DFT results

r2SCAN meta-GGA predicts that tetragonal Ga2In2Ra in I4/mmm has an E_form of -0.4 eV per atom.
r2SCAN meta-GGA predicts that orthorhombic BrN3Pb in Pnma has an E_form of 0.0 eV per atom.
r2SCAN meta-GGA gives trigonal C3KPtSb in P-3m1 an E_form of -0.2 eV per atom.
In the lab, Cu2Te2Tl (I4/mmm) shows a formation enthalpy of -92.1 kJ/mol (at 298 K, by electromotive force measurements). r²SCAN+rVV10 gives tetragonal Cu2Te2Tl in I4/mmm an E_form of -0.2 eV per atom.
r2SCAN meta-GGA predicts that Li4Cu2AlSn in P-4m2 has an E_form of -0.2 eV per atom.
In the lab, Ni3Sb (δ, Pmmn) shows a formation enthalpy of -75.3 kJ/mol. r2SCAN meta-GGA predicts that tetragonal Ni3Sb in I4/mmm has an E_form of -0.1 eV per atom.
r²SCAN+rVV10 gives tetragonal InNa7S3 in I4/mmm an E_form of -1.0 eV per atom.
r2SCAN meta-GGA predicts that cubic F6MgRbSc in F-43m has an E_form of -3.9 eV per atom.